Calculated properties

Compound  Symmetry  Case  Theory  Remark  Volume [Å³ per atom]  measured
C₃₁H₁₆Br₂N₉  P-1  at 1.5 GPa  HSE06+D3(BJ)  doubtful: the cell isn't fully relaxed  10.9  C31H16Br2N9 (P-1) at ambient pressure: volume 12.22 Å³/atom (293 K, diffraction)
RhCs₃ClF₅  Cm  -  r²SCAN  -  27.4  -
AuS₂Cl  C222₁  +1% uniaxial strain along [100]  rev-vdW-DF2  -  24.6  -
Cu₂Cs₃I  P4/mmm  -  HSE  -  46.5  -
Cd₃SiS₂F₆  P-3m1  -  HSE06+D3  -  17.4  -
Al₆Ga₂Fe  P-62m  -  mBEEF  -  15.5  -
Ir₂USi₂  P4/nmm  -  PET-OMat-S (machine-learned potential)  not the ground state  16.7  volume 16.25 Å³/atom (diffraction)
In₃Ni₂  P-3m1  +2.4% uniaxial strain along [0001]  SG4  -  17.6  unstrained In3Ni2 (P-3m1): volume 17.65 Å³/atom (diffraction)
ZnTi₂N  R-3m  +1.6% uniaxial strain along [1-100]  GGA-PBEsol  -  12.8  -
C6FI2N3O6  C2  at 0.5 GPa  optB88-vdW  -  15.2  -
AgCaF₄  I4/mcm  -  GGA-PBEsol  -  13.7  -
Pd₂Se₃  R-3  -  r²SCAN  -  20.9  -
SnPt₆Ta  P4/mmm  -  GGA-PBEsol  -  15.8  -
Mo₂WSe₆  P-6m2  -  PET-OMAD-S+D3(BJ) (machine-learned potential)  -  19.3  -
BaIn2O4  P21/m  -1.6% biaxial strain in the (100) plane  GGA-PBEsol  -  15.3  unstrained BaIn2O4 (P21/c): volume 14.68 Å³/atom (diffraction)
C₆H₁₆Al₂Cl₄N₂  P-1  at 1.5 GPa  rev-vdW-DF2  -  10.3  -